At the hybrid DFT (HSE06) level, PdO<sub>2</sub>F (space group #20) shows a volume of 11.9 Å³/atom. At the rev-vdW-DF2 level, Nb<sub>3</sub>Mo<sub>2</sub>Cu (space group #123) shows a volume of 16.1 Å³/atom. According to DFT (PBEsol), 6H-Ba<sub>3</sub>SrTa<sub>2</sub>O<sub>9</sub> (biaxially strained by +2.4% in the (0001) plane) has a volume of 16.6 Å³/atom. Measurements on unstrained Ba3SrTa2O9 (P63/m) find a volume of 16.35 Å³/atom (diffraction). According to OFR2, Cs<sub>2</sub>TiClBr<sub>5</sub> (space group #107) has a volume of 32.4 Å³/atom. At the hybrid DFT (HSE06) level, Be<sub>2</sub>Zn<sub>5</sub>S<sub>7</sub> (space group #160) shows a volume of 18.3 Å³/atom. According to DFT (PBEsol), Cu<sub>2</sub>TlSe<sub>2</sub> (space group #139) has a volume of 20.2 Å³/atom. At the DFT (PBEsol) level, Pb<sub>7</sub>STe<sub>6</sub> (space group #166) (2 GPa) shows a volume of 31.0 Å³/atom. According to DFT (r2SCAN), double perovskite Sr<sub>2</sub>YTaO<sub>6</sub> (12 GPa) has a volume of 13.2 Å³/atom. Experimentally, Sr2YTaO6 (P21/c) at ambient pressure has a volume of 14.04 Å³/atom (293 K, diffraction). At the PET-MAD-S 1.6 (machine-learned potential) level, Sr<sub>4</sub>Zr<sub>3</sub>O<sub>10</sub> (space group #139) (under uniaxial strain of +2% in the [110] direction) shows a volume of 14.9 Å³/atom. According to PET-MAD-S 1.6 (machine-learned potential), YCoZn<sub>4</sub> (space group #216) (5 GPa) has a volume of 14.6 Å³/atom. At the MACE-MPA-0 (machine-learned potential) level, Mn<sub>6</sub>NiBi<sub>2</sub> (space group #189) (remark: doubtful: it relaxed to a cell whose proportions differ from the given one's by over 8%) shows a volume of 17.0 Å³/atom. At the DFT (r2SCAN) level, Ta<sub>3</sub>In<sub>2</sub>Se<sub>6</sub> (space group #155) shows a volume of 23.9 Å³/atom.